[RPBE] bcc Ti: DOS near EF (about ±0.2 eV) = 2.175 states/eV per atom, mean Fermi speed = 3.111 10⁵ m/s
[DFT-PBE] RuPbS4 in Cmmm, on the lattice of RuPtS4: DOS near EF (about ±0.2 eV) = 0.775 states/eV per atom
[DFT-PBEsol] hcp Co, at 6 GPa: DOS near EF (about ±0.2 eV) = 0.810 states/eV per atom, mean Fermi speed = 3.575 10⁵ m/s, spin polarisation of the electronic states near the Fermi level = -62.38 %, largest single-site spin moment (m_max) = 1.672 μ_B; vs experimental value: Co (P63/mmc) at ambient pressure: ordered moment 1.71 μB (powder, for Co)
[DFT (r2SCAN)] orthorhombic PtNiGe₂ (platinum nickel germanide) in Pmc2₁, no. 26, -2.4% axial strain in the [010] direction: DOS near EF (about ±0.2 eV) = 0.242 states/eV per atom
[MS2] cubic RuSi₂ (ruthenium silicide) in Fm-3m, no. 225: DOS near EF (about ±0.2 eV) = 0.738 states/eV per atom, mean Fermi speed = 5.816 10⁵ m/s
[DFT-PBEsol] orthorhombic MgCuPCl in Pmm2, no. 25, +0.75% axial strain in the [100] direction: DOS near EF (about ±0.2 eV) = 0.265 states/eV per atom, mean Fermi speed = 4.680 10⁵ m/s
[DFT-PBE] orthorhombic AuP₂Cl in Cmcm, no. 63, at 1.5 GPa (remark: doubtful): DOS near EF (about ±0.2 eV) = 0.312 states/eV per atom
[DFT (r2SCAN)] FeBr₂ (iron bromide), free-standing 2D crystal: DOS near EF (about ±0.2 eV) = 0.874 states/eV per atom, spin polarisation of the electronic states near the Fermi level = -100 %, largest single-site spin moment (m_max) = 3.584 μ_B
[rev-vdW-DF2] tetragonal SnCdO₂ (tin cadmium oxide) in P4/nmm, no. 129: DOS near EF (about ±0.2 eV) = 0.187 states/eV per atom
[DFT-PBE] delta-TiN: DOS near EF (about ±0.2 eV) = 0.424 states/eV per atom, mean Fermi speed = 7.038 10⁵ m/s, isotropic shear modulus μ (Hill approximation) = 186.8 GPa, Young's modulus (Voigt–Reuss–Hill average) = 458.0 GPa, elastic tensor component C11 = 579.7 GPa, elastic tensor component C12 = 128.3 GPa; vs experimental value: shear modulus 210 GPa (polycrystal, 298 K), Young's modulus 350 GPa, C11 625 GPa (cubic), C12 165 GPa (cubic)
[DFT-PBEsol] tetragonal NaSb (sodium antimonide) in P4/mmm, no. 123, keeping the NaBi lattice: DOS near EF (about ±0.2 eV) = 0.388 states/eV per atom, mean Fermi speed = 10.11 10⁵ m/s
[DFT (r2SCAN)] NiCdIn8 in C222: DOS near EF (about ±0.2 eV) = 0.409 states/eV per atom
[DFT (LDA)] Ti2RuNiSi2 in R-3m: DOS near EF (about ±0.2 eV) = 0.596 states/eV per atom
[DFT (LDA)] MoP in Fm-3m: DOS near EF (about ±0.2 eV) = 1.204 states/eV per atom, mean Fermi speed = 3.838 10⁵ m/s
[DFT-PBEsol] orthorhombic TiTaNb₂Co₄ intermetallic in Amm2, no. 38, -0.8% axial strain in the [001] direction: DOS near EF (about ±0.2 eV) = 0.916 states/eV per atom, strain-induced change in total energy = 0.456 meV/atom, uniaxial stress σ (positive in tension) = -1.342 GPa
[rVV10] trigonal AlGaAs₂ (aluminum gallium arsenide) in P-3m1, no. 164: DOS near EF (about ±0.2 eV) = 0.450 states/eV per atom
[DFT-PBEsol] Ag2PbTiO4 in P-3m1, at 4 GPa: DOS near EF (about ±0.2 eV) = 0.489 states/eV per atom, spin polarisation of the electronic states near the Fermi level = 51.82 %, largest single-site spin moment (m_max) = 0.640 μ_B
[DFT-PBEsol] monoclinic Ag₃Cu₃Sn₂ intermetallic in Pm, no. 6, (001) plane strained biaxially by +2.4%: DOS near EF (about ±0.2 eV) = 0.258 states/eV per atom, strain-induced change in total energy = 3.092 meV/atom, avg. in-plane stress (+ = tension) = 1.422 GPa
[PW91] orthorhombic Nb₃V₃SnGe (niobium vanadium tin germanide) in Pmm2, no. 25: DOS near EF (about ±0.2 eV) = 1.358 states/eV per atom
[r2SCAN+rVV10] rock-salt BP: DOS near EF (about ±0.2 eV) = 0.351 states/eV per atom, mean Fermi speed = 11.80 10⁵ m/s
[DFT-PBEsol] orthorhombic Ta₂NbGe₆ (tantalum niobium germanide) in C222, no. 21, (010) plane strained biaxially by +3%: DOS near EF (about ±0.2 eV) = 0.408 states/eV per atom, strain-induced change in total energy = 32.10 meV/atom, avg. in-plane stress (+ = tension) = 10.45 GPa
[rev-vdW-DF2] W3Mo in P2/m, -2.4% biaxial strain in the (100) plane, other dimensions held: DOS near EF (about ±0.2 eV) = 0.487 states/eV per atom, mean Fermi speed = 7.671 10⁵ m/s
[DFT-PBEsol] AgAlSTe in R3m: DOS near EF (about ±0.2 eV) = 0.224 states/eV per atom, mean Fermi speed = 5.497 10⁵ m/s
[MS2] CoNiGeSi in Pmn21: DOS near EF (about ±0.2 eV) = 0.309 states/eV per atom
[DFT-PBEsol] cubic TmAs (thulium arsenide) in Fm-3m, no. 225, keeping the TmSb lattice (remark: doubtful: the cells may be in different spin or electronic states, so their differences needn't come from the stated change): DOS near EF (about ±0.2 eV) = 6.461 states/eV per atom, mean Fermi speed = 0.580 10⁵ m/s, spin polarisation of the electronic states near the Fermi level = -91.79 %, largest single-site spin moment (m_max) = 1.452 μ_B
[rev-vdW-DF2] Al2TeS in Fmmm, at 3 GPa: DOS near EF (about ±0.2 eV) = 0.114 states/eV per atom
[PW91] trigonal Pt₂Al₃ intermetallic in P-3m1, no. 164: DOS near EF (about ±0.2 eV) = 0.174 states/eV per atom
[optB88-vdW] NiCuSe2S2 in P2/m, +1% uniaxial strain along [001]: DOS near EF (about ±0.2 eV) = 0.543 states/eV per atom
[DFT-PBE] tetragonal IrMn intermetallic in P4/mmm, no. 123, +1.5% axial strain in the [110] direction: DOS near EF (about ±0.2 eV) = 0.917 states/eV per atom, mean Fermi speed = 5.126 10⁵ m/s, spin polarisation of the electronic states near the Fermi level = 17.49 %
[DFT-PBEsol] tetragonal Ta₂WRu intermetallic in P4/mmm, no. 123, +3% axial strain in the [110] direction: DOS near EF (about ±0.2 eV) = 0.450 states/eV per atom, strain-induced change in total energy = 11.93 meV/atom, uniaxial stress σ (positive in tension) = 8.013 GPa
[DFT (r2SCAN)] L12 AuCu₃, (001) plane strained biaxially by +0.8%: DOS near EF (about ±0.2 eV) = 0.276 states/eV per atom, strain-induced change in total energy = 0.673 meV/atom, avg. in-plane stress (+ = tension) = 1.034 GPa
[DFT (r2SCAN)] orthorhombic MoFe intermetallic in Cmme, no. 67, +2% axial strain in the [100] direction: DOS near EF (about ±0.2 eV) = 0.647 states/eV per atom, spin polarisation of the electronic states near the Fermi level = -2.72 %, largest single-site spin moment (m_max) = 2.843 μ_B